Calculated properties

When O4Sn3 (P21/c) is measured, the band gap is 2.61 eV (nanostructure, diffuse reflectance). With HSE12s, we obtain for O$_4$Sn$_3$ [P2$_1$/c, No. 14] a calculated band gap of 2.42 eV.

Calculations on BGaP$_2$ [P3m1, No. 156] (ε$_{biax}$ = +3% in the (0001) plane, all other strains zero) with HSE12s yield a calculated band gap of 0.99 eV.

With DFT-PBEsol, we obtain for PtS$_{10}$Sn$_2$Zr$_2$ [P$\bar{3}$m1, No. 164] a calculated band gap of 0.57 eV.

Calculations on BaCuGa$_2$ [R$\bar{3}$m, No. 166] with DFT-r2SCAN yield a calculated band gap of 0.00 eV.

With r2SCANh, we obtain for ordered Zn$_2$PbSe$_2$Te$_{0.5}$S$_{0.5}$ [Cm, No. 8] (lattice fixed to that of Zn$_4$Hg$_2$Se$_4$TeS) a calculated band gap of 0.92 eV.

With MN15-L, we obtain for ordered BaZr$_{0.5}$Ti$_{0.5}$N$_2$ [P4mm, No. 99] ((001) plane strained biaxially by -1.2%) a calculated band gap of 1.32 eV.

Calculations on MgCdO2 [Pmmn] with DFT-PBEsol yield a calculated band gap of 1.04 eV.

Calculations on ordered ZnS$_{0.25}$Se$_{0.25}$Te$_{0.5}$ [Cm, No. 8] (uniaxially strained by +1.5% along [010]) with r2SCAN+SOC yield a calculated band gap of 0.61 eV.

Calculations on CdPt$_2$Sc [I$\bar{4}$m2, No. 119] with DFT-r2SCAN yield a calculated band gap of 0.00 eV.

Calculations on GeO$_6$Ru$_2$ [P$\bar{3}$1m, No. 162] with DFT-HSE06 yield a calculated band gap of 0.00 eV.

In experiments on Mn3Sn (P63/mmc), the band gap is 0 eV (a metal, no gap). With DFT-HSE06, we obtain for Mn$_3$Sn [Fm$\bar{3}$m, No. 225] (remark: not the ground state) a calculated band gap of 0.00 eV.

Calculations on ordered Zn$_{0.4}$Mg$_{0.6}$Te [I$\bar{4}$m2, No. 119] with DFT-HSE06 yield a calculated band gap of 2.62 eV.

With DFT-HSE06, we obtain for ordered Co$_2$AsPSe$_{0.5}$S$_{1.5}$ [P1, No. 1] a calculated band gap of 1.81 eV.

Measurements on unstrained CdO3Sn (perovskite) find a band gap of 3.0 eV. With HSE12, we obtain for CdO$_3$Sn [P2$_1$/m, No. 11] (uniaxially strained by -0.75% along [010]) a calculated band gap of 2.91 eV.

With SCAN+rVV10, we obtain for CaCd2ZnS4 [R3m] (remark: doubtful: the cell isn't fully relaxed) a calculated band gap of 1.75 eV.

With DFT-HSE06, we obtain for Al$_4$As$_2$BiN [I$\bar{4}$, No. 82] a calculated band gap of 0.30 eV.